Calculated properties

1. Rb2K2CdBi2 (space group R-3m): LDA computed electronic band gap 0.26 eV
2. Pt3Mg (space group I4/mmm): PBEsol compression modulus 208 GPa
3. F3In2P3Sc2 (space group C2, monoclinic), under uniaxial strain of +3% in the [010] direction: rSCAN computed electronic band gap 0.81 eV
4. Ag3P11 (space group Cm, monoclinic), -4.5% (001) biaxial strain, out-of-plane dimension fixed: PBEsol conduction-band effective mass 0.39 mₑ
5. In8P3Sb5 (space group Cm, monoclinic), Cm site ordering, fraction of unlike pairs = 29%: vdW-DF-C09 (remark: doubtful: it includes the strain energy of another functional's geometry) energy relative to the Cm ordering with 54% unlike pairs 7.896 meV per atom
6. Mn2Ni3PtRu2 (space group C2/m, monoclinic), cell parameters taken from Mn2Fe2PtNi3: HSE06 density of states within about 0.4 eV of the Fermi energy 0.490 states/eV per atom, highest spin moment of any atom 4.022 μB
7. Co6NiTi5 (space group Immm, orthorhombic), external pressure of 4.5 GPa: TPSS computed electronic band gap 0.00 eV
8. S4SeTe3W4 (space group Cm, monoclinic), under uniaxial strain of -1.6% in the [010] direction: rev-vdW-DF2 ΔE vs. the undeformed cell 3.358 meV per atom, tension-positive uniaxial stress -3.184 GPa
9. BAl3SbAs3 (space group P3m1): TASK density of states within about 0.2 eV of the Fermi energy 0.045 states/eV per atom
10. B2Co3Dy (space group P6/mmm, hexagonal): PBEsol+U magnetic moment per atom 0.83 μ_B/atom; vs experiment: saturation moment per atom 1.267 μB (5 K, SQUID magnetometry)
11. thortveitite-type manganese(II) pyrovanadate, -1.6% (001) biaxial strain: PBEsol (remark: doubtful: it relaxed to a cell whose proportions differ from the given one's by over 8%) magnetic moment per atom 0.91 μ_B/atom
12. O6Si2Sn (space group C222, orthorhombic), C222 site ordering, fraction of unlike pairs = 33%: SCAN (remark: doubtful: it includes the strain energy of another functional's geometry) E_f -2.49 eV per atom
13. In3LaMg4 (space group P4/mmm, tetragonal): optB86b-vdW computed electronic band gap 0.00 eV
14. CdHgS2 (space group R3m, rhombohedral): Stillinger-Weber (force field) lowest ω_opt(Γ) (< 0 if imaginary) 74.46 cm^-1
15. 6R-TaSe2 (space group R3m), +0.5% uniaxial strain along [11-20]: rVV10 V/N 22.7 Å³/atom; vs experiment: unstrained TaSe2 (P63/mmc): volume 21.75 Å³/atom (diffraction)
16. chalcopyrite cadmium tin diphosphide, +3% (001) biaxial strain: HSE06 lattice strain Δd/d0 of the (001) planes -3.461 %